DFT results

Q: What does LDA give for Li2TaNbO4 [P-6m2] (1 + 1 superlattice)?
A: The formation energy per atom is -2.75 eV atom⁻¹.

Q: What does HSE06 give for MoCo2 [Cmcm] (remark: doubtful: a missing or small moment may come from starting with too little spin, or none)?
A: The formation energy per atom is 0.63 eV atom⁻¹.

Task: estimate the SevenNet-0 (machine-learned potential) result for Y6C2NO3 [C2/m].
Answer: incompressibility 139 GPa

Q: What does r²SCAN give for Ga3As2Sb [P3m1]?
A: The crystallographic density Dx is 5.373 g/cm^3, the mean nearest-neighbour (NN) spacing is 2.483 Å, the lattice constant a is 4.121 Å, the lattice constant c is 10.10 Å and the average of the 4 shortest interatomic distances from the Ga site is 2.525 Å.

Q: What does GGA-PBEsol give for Hf2Mn2Al3 [P6/mmm] (remark: not the ground state)?
A: The polycrystalline longitudinal sound velocity is 4.954 km/s, the polycrystalline transverse sound velocity is 2.933 km/s and the Debye temperature (elastic) is 385.9 K.

Task: estimate the HSE06 result for Hg4Cu [I4/mmm].
Answer: cell volume per atom 21.7 Å3/atom

Q: What does GGA-PBEsol give for zircon-type ScVO4 (at p = 4 GPa) (remark: without LO-TO splitting)?
A: The maximum zone-center phonon frequency (no LO-TO splitting) is 945 1/cm.
Measurements on ScVO4 (I41/amd) at ambient pressure find a highest zone-centre phonon of 914.2 cm⁻¹ (powder, Raman).

Q: What does GGA-PBEsol give for Pb2MgSnS4 [P2/m]?
A: The incompressibility is 63 GPa.

Q: What does RPA@r²SCAN give for NiAs-type MgSe?
A: The formation energy per atom is -1.51 eV atom⁻¹.
In the lab, MgSe (rocksalt, Fm-3m) shows a formation enthalpy of -272.3 kJ/mol, or -1.411 eV/atom (298 K).

Task: estimate the GGA-PBEsol result for Ti2MnB2 [Cmmm].
Answer: density of states within about 0.2 eV of the Fermi energy 0.486 states/eV per atom, Hill-averaged shear modulus GH 149.8 GPa, isotropic Young's modulus in the Voigt–Reuss–Hill (VRH) scheme 371.3 GPa, Poisson's ratio (Hill) 0.239, polycrystalline longitudinal sound velocity 8.834 km/s and polycrystalline transverse sound velocity 5.173 km/s

Q: What does GGA-PBEsol give for Ba2Pt3 [P-3m1]?
A: The incompressibility is 32 GPa.

Task: estimate the AK13 result for Li2AcBSe2S2 [Fmm2].
Answer: effective mass of electrons 0.53 m0

Q: What does HSE06 give for Ru8Ga [I4/mmm]?
A: The cell volume per atom is 13.4 Å3/atom.

Task: estimate the HSE06 result for CaSbO2Cl [P21/m] (-1% biaxial strain in the (001) plane).
Answer: computed band gap 4.38 eV

Task: estimate the GGA-PBEsol result for IrCuZnGa [I-4m2] (remark: without LO-TO splitting).
Answer: maximum zone-center phonon frequency (no LO-TO splitting) 214 1/cm

Q: What does r²SCAN give for WTa2Al [P42/mmc]?
A: The crystallographic density Dx is 14.32 g/cm^3, the mean nearest-neighbour (NN) spacing is 2.616 Å, the lattice constant a is 5.093 Å, the lattice constant c is 5.123 Å and the average of the 14 shortest interatomic distances from the Ta site is 2.967 Å.